DFT results

Within r²SCAN, β-calcium chromite is found to have a largest atomic moment of 2.39 μB, a magnetisation of 0.00 T and a lead of parallel spins over the best other order of -24 meV per magnetic atom. When it is measured, the ordered moment is 2.88 μB (for Cr, 1.5 K, neutron powder diffraction). Within r2SCAN+U, Mn3CrP4O16 [P1] is found to have a largest atomic moment of 3.30 μB, a magnetisation of 0.04 T and a lead of parallel spins over the best other order of -7 meV per magnetic atom. GaCrO3 [R-3] was studied in HSEsol, where its largest atomic moment equals 2.41 μB, its magnetisation equals 0.00 T and its lead of parallel spins over the best other order equals -44 meV per magnetic atom. iron oxide (Fe21O23) [P1] was studied in r2SCAN+U, where its largest atomic moment equals 3.94 μB, its magnetisation equals 0.00 T and its lead of parallel spins over the best other order equals -45 meV per magnetic atom. Within HSE, titanium molybdenum nitride (Ti3MoN4) [Pm-3m] is found to have a largest atomic moment of 0.77 μB and a magnetisation of 0.17 T. spinel cadmium chromite was studied in r2SCAN+U, where its largest atomic moment equals 2.49 μB, its magnetisation equals 0.87 T and its lead of parallel spins over the best other order equals 2 meV per magnetic atom. Within r2SCAN+U, Sr2Co(BO3)2 [C2/m] is found to have a largest atomic moment of 2.63 μB, a magnetisation of 0.00 T and a lead of parallel spins over the best other order of -6 meV per magnetic atom. CaV2O10P2 [Fdd2] was studied in r2SCAN+U (remark: the magnetic order is undecided), where its largest atomic moment equals 0.75 μB, its magnetisation equals 0.14 T and its lead of parallel spins over the best other order equals 0.0 meV per magnetic atom. As measured, CaV2O10P2 (Fdd2) has an ordered moment of 0.9 μB (powder, for V, 1.8 K, saturation magnetization per V). Co4Ca2Ge3P [P4mm] was studied in GGA-PBEsol (remark: the magnetic order is undecided), where its largest atomic moment equals 0.20 μB, its magnetisation equals 0.03 T, its size of the spin polarisation at Fermi level equals 25 % and its lead of parallel spins over the best other order equals 0.0 meV per magnetic atom. Gd2ICl5 [Pm] was studied in r²SCAN (remark: the magnetic order is undecided), where its largest atomic moment equals 6.98 μB, its magnetisation equals 0.70 T and its lead of parallel spins over the best other order equals 0.0 meV per magnetic atom. magnesium manganese aluminum sulfide (Mg2Mn3AlS8) [C2/m] was studied in r²SCAN (remark: the magnetic order is undecided), where its largest atomic moment equals 3.69 μB, its magnetisation equals 0.17 T, its size of the spin polarisation at Fermi level equals 39 % and its lead of parallel spins over the best other order equals -6 meV per magnetic atom. niobium iron silicide (NbFeSi) [Pnma] was studied in r2SCAN+rVV10, where its largest atomic moment equals 2.31 μB, its magnetisation equals 0.00 T, its size of the spin polarisation at Fermi level equals 0.00 % and its lead of parallel spins over the best other order equals -69 meV per magnetic atom. Within r²SCAN, the Na-Mg-Tl compound Na2MgTl [P63/mmc] is found to have a largest atomic moment of 0.07 μB, a magnetisation of 0.04 T and a size of the spin polarisation at Fermi level of 19 %. Within r²SCAN, rubidium lanthanum iron arsenide (RbLaFe4As4) [P4/mmm] is found to have a largest atomic moment of 2.83 μB, a magnetisation of 0.00 T, a size of the spin polarisation at Fermi level of 0.00 % and a lead of parallel spins over the best other order of -175 meV per magnetic atom. Within r²SCAN, the Hf-Ni-Ir compound Hf4NiIr [I422] is found to have a largest atomic moment of 0.07 μB, a magnetisation of 0.04 T and a size of the spin polarisation at Fermi level of 4 %. Within r²SCAN, Sc5Si2S2 [Cmce] is found to have a largest atomic moment of 0.26 μB, a magnetisation of 0.13 T, a size of the spin polarisation at Fermi level of 12 % and a lead of parallel spins over the best other order of 6 meV per magnetic atom.